1. C7H10N2O2 (space group P-1), at 6 GPa: PET-MAD-S 1.6+D3(BJ) (machine-learned potential) V/N 6.7 A^3/atom [measured: C7H10N2O2 (P-1) at ambient pressure: volume = 9.08 Å³/atom (diffraction)]
2. Zn2SrSb2 (space group P-3m1), +1.2% uniaxial strain along [1-100]: DFT (PBEsol) near-Fermi-level density of states (DOS, window half-width ≈ 0.2 eV) 0.049 states/eV per atom, elastic strain energy 0.813 meV per atom, axial stress under uniaxial loading (tensile positive) 0.897 GPa
3. InSbSe2 (space group R-3m): PET-OMat-S (machine-learned potential) isotropic shear modulus μ (Hill approximation) 17.07 GPa, VRH-averaged elastic modulus E 45.32 GPa, C11 65.81 GPa, C12 26.93 GPa, C13 37.33 GPa, C33 58.87 GPa
4. Fe5Pt3 (space group I4/mmm): HSE06 hybrid DFT near-Fermi-level density of states (DOS, window half-width ≈ 0.2 eV) 0.467 states/eV per atom, DOS spin polarization near EF -52.24 %, largest atomic spin magnetic moment 3.417 μ_B